Simulation summary

r²SCAN predicts that the strontium molybdenum oxide SrMo2O7 in P-1 has an energy of formation of -2.47 eV/atom. r²SCAN gives the titanium manganese cobalt germanide TiMnCo4Ge2 in R-3m a bulk modulus of 204 GPa. PBEsol+DMFT at 600 K with a fixed double counting gives intermetallic ZrCrFe in Cmcm (double counting: fixed, kelvin: 600) a magnetic ions' share of the states at the poorer edge of the gap by DMFT, taken as 0 if there is no gap or a wide band sets it of 0.00 %. r²SCAN+U predicts that Mn2FeReO6 in R3 has a density of 6.69 g/cm³ and an energy above competing phases of 55 meV/atom. r²SCAN+U gives Sr2CoPdO4 in Pc an energy of formation of -2.06 eV/atom. r²SCAN+rVV10 predicts that the lanthanum gallium phosphide La3GaP4 in P2_1/m has an energy of formation of -1.45 eV/atom. r²SCAN+U predicts that the cobalt scandium zirconium oxide CoScZrO5 in Pbam has a calculated least direct gap of 2.93 eV. r²SCAN+rVV10 gives GeTe4Tm2 in P4_122 (remark: 4f moments left out) a net moment of 0.00 μB/atom. r²SCAN predicts that Nb4Fe3CoSb4 in P-43m has a volume of 17.4 Å³/atom. r²SCAN predicts that perovskite PrCoO3 in Pnma has a density of 7.56 g/cm³. When it is measured, the density is 7.575 g/cm³ (perovskite, from unit-cell volume). r²SCAN gives DyMnSi in Pnma (remark: 4f moments left out) a largest atomic moment of 3.62 μB, a magnetisation of 0.00 T, a size of the spin polarisation at Fermi level of 0.00 % and a lead of parallel spins over the best other order of -132 meV per magnetic atom. Measurements on DyMnSi (Pnma) find an ordered moment of 9.1 μB (for Dy, give or take 0.2, at 2 K, by neutron diffraction, on a powder). r²SCAN gives the ruthenium copper silicide RuCu3Si3 in P-1 a net moment of 0.00 μB/atom.